Rb2C6O4Br2·2H2O (P21/c): theory against experiment

Volume. In the lab it is 14.44 Å³/atom (293 K, diffraction). Calculations give 13.7 Å³/atom with r2SCAN+rVV10.